Within GGA-PBE, monoclinic Cu2GeS3 [Cc] is found to have a formation energy of -0.33 eV per atom. Measurements on it find a formation enthalpy of -213.7 kJ/mol (298 K, EMF).

Within rVV10, scandium aluminate perovskite is found to have an isotropic shear modulus of 116 GPa, an isotropic Young's modulus of 293 GPa, an isotropic Poisson's ratio of 0.264, an elastic constant C11 of 418 GPa, an elastic constant C12 of 147 GPa and an elastic constant C13 of 126 GPa. As measured, it has a shear modulus of 140 GPa (perovskite, isotropic aggregate).

neodymium hexaboride [Pm3̄m, no. 221] was studied in r2SCANh, where its elastic constant C33 equals 492 GPa, its elastic constant C44 equals 72.4 GPa and its elastic constant C66 equals 72.4 GPa. In the lab, it shows a C44 of 59 GPa (single crystal, 200 K, ultrasonic).

natisite-type Li₂TiGeO₅ was studied in r2SCAN+rVV10, where its formation energy equals -2.57 eV per atom.

Within r2SCAN+rVV10, rock-salt BaSe [Fm-3m] is found to have a static dielectric constant of 11.9. In the lab, it shows a static permittivity of 10.7.

Sr3Cu2Sc2O5S2 [I4/mmm] (on the r2SCAN structure) was studied in HSE, where its calculated band gap equals 3.10 eV. When it is measured, the band gap is 3.14 eV (undoped).

V₂GeC MAX phase was studied in PBEsol, Reuss's bound at 300 K, on the crystal relaxed again in that, where its bulk modulus equals 192 GPa. In experiments on it, the bulk modulus is 165 GPa (MAX phase).

chalcopyrite ZnGeP2 [I-42d] was studied in LDA (remark: without LO-TO splitting), where its highest zone-center phonon frequency equals 393 cm⁻¹. Experiment gives ZnGeP2 (I-42d) a highest zone-centre phonon of 399 cm⁻¹ (optical phonon spectroscopy).

Tl2Cu2SnS4 [Ibam] was studied in optB86b-vdW, where its lattice constant a equals 5.292 Å, its lattice constant b equals 11.382 Å and its lattice constant c equals 13.501 Å. Measurements on Tl2Cu2SnS4 (Ibam) find a = 5.379, b = 11.268, c = 13.413 Å (175 K, diffraction, on the paper's own axes).

gadolinium hexaboride [Pm3̄m, no. 221] was studied in vdW-DF-cx (remark: in its own antiferromagnetic order), where its net magnetic moment equals 0.00 μB per atom.

pyrite-type ruthenium disulfide was studied in LAK, where its lattice constant a equals 5.731 Å. In the lab, it shows a = 5.614 Å (laurite).

alpha-iron was studied in optB86b-vdW, where its volume equals 11.1 Å³ per atom. When it is measured, the volume is 11.77 Å³/atom (300 K, diffraction).